First-principles data

formula, space group, method, volume [Å³/atom], measured
LaIrC2, Amm2, r²SCAN, 15.2, -
Cu3Ni2S12, P2/m, r2SCAN+rVV10, 16.3, -
rhombohedral In2Se2S, "R3m, No. 160", r2SCAN+rVV10, 26.3, -
Ra2MnNbO6, I4/mmm, r2SCAN+U+rVV10, 13.9, -
monoclinic Li3Mg2OsO6, "C2/m, No. 12", r²SCAN, 9.2, -
orthorhombic RbRaBr3, "Pnma, No. 62", r²SCAN, 39.2, -
rhombohedral ScInF6, "R-3, No. 148", r2SCAN0, 16.0, -
PbSe, P63/mmc, r2SCAN+rVV10, 29.0, "PbSe (Fm-3m): volume = 28.67 Å³/atom (298 K, diffraction)"
rhombohedral Mg5TeO6(TeO3)2, "R3, No. 146", r2SCAN+rVV10, 12.4, -
tetragonal RuO2, "P4_2/mnm, No. 136", GGA-PBEsol, 10.3, volume = 10.45 Å³/atom (diffraction)
tetragonal CePtSi3, "I4mm, No. 107", r²SCAN, 17.9, -
tetragonal Ti2Nb3, "I4/mmm, No. 139", GGA-PBE, 17.6, -